Simulation summary

compound  symmetry  case  theory  cell volume per atom [Å3/atom]  observed
rhombohedral Al2CS  R3m, no. 160  -3.6% biaxial strain in the (0001) plane  MACE-MPA-0 (machine-learned potential)  14.7  -
cubic MoO6PbSr2  Fm-3m, no. 225  at 4.5 GPa  PET-OMat-S (machine-learned potential)  15.2  -
half-Heusler ScNiSb  F-43m  -  DFT (PBEsol)  18.3  -
monoclinic AsGaInSb  Cm, no. 8  -  DFT (PBE)  29.8  -
Be2RuPt  P4/mmm  at 8 GPa  PW91  10.8  -
tetragonal BrFLi  I4/mmm, no. 139  -  DFT (PBEsol)  17.0  -
cubic perovskite SrNbO3  Pm-3m  -  WC  13.0  SrNbO3 (Pnma): volume 13.07 Å³/atom (diffraction)
trigonal AsGa3P2  P3m1, no. 156  -  MACE-MPA-0 (machine-learned potential)  21.8  -
tetragonal KNaO6Ta2  P4/mmm, no. 123  -  SevenNet-0 (machine-learned potential)  12.9  -
monoclinic GaIn  C2/m, no. 12  -  DFT (PBEsol)  22.2  -
hexagonal HfZr  P-6m2, no. 187  -  DFT (PBEsol)  22.1  -
rhombohedral AgGaOTe  R3m, no. 160  at 2 GPa  PET-OMat-S (machine-learned potential)  18.7  -